First-principles data

formula  space group  experiment  method  result
Mg3VS4  P6_3/mmc  -  Boltzmann equation in r2SCAN+rVV10  proportion of κL due to wave-like phonon tunnelling at 300 K (Boltzmann equation, r2SCAN) 8.00 %; average phonon linewidth-to-frequency ratio at 300 K from the Boltzmann transport equation with r2SCAN 1.20 %
Sc15Ru20In4Ga  P1  -  r2SCAN  mean atomic volume 16.2 Å^3/atom
ScRu2Ge2  P4/nmm  -  r2SCAN  enthalpy of formation -0.44 eV atom⁻¹
YAlSi  Cmcm  volume = 19.57 Å³/atom (diffraction)  a learned potential, on a structure that the potential relaxed and DFT didn't  mean atomic volume of the structure optimised with a machine-learned potential and not with DFT 20.59 Å^3/atom; energy of formation ΔEf from a machine-learned interatomic potential at the geometry optimized with that potential rather than DFT -0.448 eV atom⁻¹; machine-learned force field energy above the hull of competing phases (MLFF-optimised geometry, not optimised by DFT) 224 meV per atom